Simulation summary

BeMnF4 [I41/a, No. 88] was studied in r2SCAN+U, where its maximum local moment m_max equals 4.37 μ_B, its volume magnetization μ0M equals 0.99 T and its lowest energy among non-FM spin configurations, referenced to FM equals 0.0 meV per magnetic atom.
MoO3 (molybdenum trioxide) [Pm, No. 6] was studied in r2SCAN+rVV10, where its calculated VBM–CBM gap equals 0.5 eV. Measurements on MoO3 (orthorhombic alpha-MoO3, Pnma) find a band gap of 3.2 eV.
Within r2SCAN+rVV10, Si2NF5 [P21] is found to have a calculated minimum direct band gap of 6.41 eV.
LiMnO2 (lithium manganese(III) oxide) [P21/m, No. 11] was studied in r2SCAN+U+rVV10, where its maximum local moment m_max equals 3.29 μ_B, its volume magnetization μ0M equals 0.00 T and its lowest energy among non-FM spin configurations, referenced to FM equals -79 meV per magnetic atom. When LiMnO2 (Pmmn) is measured, the ordered moment is 3.69 μB (for Mn, 11 K, neutron powder diffraction).
Within r2SCAN, CuFeS2 [R3m] is found to have an E_f of -0.5 eV atom⁻¹. Experimentally, CuFeS2 (I-42d) has a formation enthalpy of -193.6 kJ/mol (298.15 K).
NaO2 (sodium superoxide) [Pnnm, No. 58] was studied in r2SCAN, where its volumetric mass density equals 2.31 g/cc, its ΔE vs. competing phases equals -45 meV/atom and its cohesive energy (E_coh) equals 3.11 eV atom⁻¹. In the lab, NaO2 (Pnnm) shows a density of 2.25 g/cm³ (marcasite type (III), below -77 C).
Hg3Mn2Te2Cl6 [P-3m1] was studied in r2SCAN+rVV10, where its maximum local moment m_max equals 4.43 μ_B, its volume magnetization μ0M equals 0.00 T and its lowest energy among non-FM spin configurations, referenced to FM equals -30 meV per magnetic atom.
MgZn2P2 [P-3m1, No. 164] was studied in r2SCAN+rVV10, where its E_f equals -0.5 eV atom⁻¹.